Calculated properties

* AsHgSbSn (R3m): PET-OMat-S (machine-learned potential) (remark: without LO-TO splitting) maximum zone-center phonon frequency (no LO-TO splitting) 203 cm^-1
* La3In2Ga (P-3m1), -1.5% uniaxial strain along [11-20]: HSE06 density of states within about 0.2 eV of the Fermi energy 0.338 states/eV per atom, E<sub>strained</sub> − E<sub>unstrained</sub> 1.457 meV per atom, axial stress under uniaxial loading (tensile positive) -1.081 GPa
* CdAl2S4 (R-3m): HSE06+D3(BJ) volume 20.6 Å3/atom; vs lab value: CdAl2S4 (I-4): volume = 22.82 Å³/atom (diffraction)
* AlAsGaSb (Pmm2), under biaxial strain of -0.5% in the (001) plane: AM05 calculated min. direct gap 0.398 eV
* CdGeRb<sub>2</sub>S<sub>4</sub> (I-4), constrained to the K<sub>2</sub>CdGeS<sub>4</sub> lattice: HSE06 calculated band gap E<sub>g</sub> 3.49 eV
* hexagonal close-packed tin: AM05 density of states within about 0.2 eV of the Fermi energy 0.491 states/eV per atom, Drude ħω_p (rms average over x, y and z) 10.42 eV, ħω_p,ab 10.30 eV, intraband plasma energy for polarisation parallel to the c axis 10.66 eV, ρ<sub>0λ</sub> averaged over transport directions 6.799 10⁻¹⁶ Ω m², ρλ perpendicular to the c-axis 6.972 10⁻¹⁶ Ω m²
* Co<sub>4</sub>P<sub>4</sub>S<sub>3</sub>Se (R3), under biaxial strain of +2.4% in the (10-10) plane: PBEsol volume 13.5 Å3/atom
* Mg<sub>3</sub>S<sub>3</sub>Se<sub>2</sub>Zn<sub>2</sub> (R3m), -0.75% axial strain in the [1-100] direction: r²SCAN calculated band gap E<sub>g</sub> 2.61 eV
* AsCa<sub>2</sub>Ge<sub>4</sub>P<sub>3</sub> (Pm): rVV10 mean nearest-neighbour (NN) distance of phosphorus for a coordination number of 3 2.555 Å, mean nearest-neighbour (NN) distance of arsenic for a coordination number of 3 2.620 Å
* Ta2MoN3 (R32): PET-MAD-S 1.6 (machine-learned potential) (remark: without LO-TO splitting) maximum zone-center phonon frequency (no LO-TO splitting) 524 cm^-1
* Sc7GaN8 (Cmmm): r2SCAN+rVV10 (remark: doubtful) m<sub>e</sub>* 0.28 m_e
* Ga<sub>6</sub>N<sub>8</sub>SnZn (P-42m): PET-OMat-S (machine-learned potential) heat of formation -0.35 eV atom⁻¹
* NbPd<sub>8</sub>V<sub>3</sub> (C2/m): PBEsol density of states within about 0.4 eV of the Fermi energy 0.789 states/eV per atom, Hill shear modulus 89.17 GPa, Young's modulus (Voigt–Reuss–Hill average) 235.9 GPa, polycrystalline Poisson's ratio ν (Hill average) 0.323, polycrystalline P-wave velocity 5.651 km s⁻¹, S-wave velocity of the polycrystalline material 2.889 km s⁻¹
* Bi<sub>2</sub>In<sub>2</sub>S<sub>5</sub> (P-3m1): SCAN+rVV10 density of states within about 0.2 eV of the Fermi energy 0.221 states/eV per atom
* Mn2Bi (P4/nmm): PBEsol (remark: not the ground state) lowest optical-branch frequency at the BZ center (negative for an imaginary mode) 72.43 cm^-1
* TaNbVSi6 (P2): HSE06 calculated band gap E<sub>g</sub> 0.00 eV
* BeHgS<sub>3</sub>Zn (Imm2), under biaxial strain of -1.5% in the (100) plane: r2SCAN+D4 low-frequency dielectric constant 14.1
* Ge<sub>3</sub>Si (Pmma): GFN1-xTB (tight binding) lowest optical-branch frequency at the BZ center (negative for an imaginary mode) 53.24 cm^-1
* TaPt6Si4 (P-6m2): PET-OMat-S (machine-learned potential) heat of formation -0.56 eV atom⁻¹
* Ga3AlP4 (P-4m2): BEEF-vdW volume 21.0 Å3/atom
* YIn2Al (P4/mmm): PBEsol (remark: without LO-TO splitting) maximum zone-center phonon frequency (no LO-TO splitting) 227 cm^-1
* ScY2N3 (Immm): PET-OMat-S (machine-learned potential) volume 13.7 Å3/atom
* ScGe (P21/m): r2SCAN+SOC density of states within about 0.4 eV of the Fermi energy 0.476 states/eV per atom
* GaO<sub>6</sub>Sc<sub>3</sub> (P-3m1), constrained to the Sc<sub>3</sub>InO<sub>6</sub> lattice: PBEsol calculated band gap E<sub>g</sub> 2.12 eV